Simulation summary

| crystal | space group | system | theory | remark | result | measured |
|---|---|---|---|---|---|---|
| D022 MoAl$_3$ | - | - | EAM (force field) | doubtful: it relaxed to a cell whose proportions differ from the given one's by over 8% | Hill shear modulus 20.03 GPa; polycrystalline Young's modulus (Hill) 53.50 GPa; C$_{11}$ 75.52 GPa; C$_{12}$ 47.48 GPa; C$_{13}$ 44.50 GPa; C$_{33}$ 66.29 GPa | - |
| In2AsSb | Cm | - | PBE | - | computed E$_{gap}$ 0.00 eV | InAs0.50Sb0.50 (alloy, zinc blende, F-43m): band gap = 0.11 eV (film, 5 K, magneto-infrared transmission) |
| Ba$_2$InNbO$_6$ | P4/mmm | - | revPBE | doubtful | electron effective mass m* 0.46 m_e | - |
| ordered PbS$_{0.5}$Se$_{0.5}$ | R-3m | - | PBE | - | volume 28.5 Å³/atom | - |
| Co$_4$B$_3$ | C2/c | under an applied pressure of 10 GPa | rev-vdW-DF2 | - | computed E$_{gap}$ 0.00 eV | - |
| CoPtNi2Si4 | Pm | -2% uniaxial strain along [001] | GFN1-xTB (tight binding) | doubtful: it relaxed to a cell whose proportions differ from the given one's by over 8% | E(ε) − E(0) 1.767 meV per atom; uniaxial stress σ (positive in tension) -2.077 GPa | - |
| BiSb$_3$Se$_3$Te$_3$ | R3m | - | HSE06 | doubtful: the step to a band edge, which was taken from another method's bands, may not hold here | computed E$_g$^dir 0.292 eV | - |
| TaMo$_2$Cu$_2$Al$_6$ | Cm | - | BLYP | doubtful: it includes the strain energy of another functional's geometry | E$_f$ -0.14 eV per atom | - |
| Na2AgInP2 | P-4m2 | - | PW91 | - | volume 21.9 Å³/atom | - |
| Sc$_2$In | P6$_3$/mmc | - | PBE+rVV10L | - | volume 23.0 Å³/atom | - |
| ordered Sn$_{0.25}$Ge$_{0.5}$Si$_{0.25}$O$_2$ | P3 | under an applied pressure of 15 GPa | MACE-MPA-0 (machine-learned potential) | - | volume 15.2 Å³/atom | - |
| CoAl | Pm-3m | fixed RuAl cell | AM05 | - | net magnetic moment μ 0.00 Bohr magnetons per atom | - |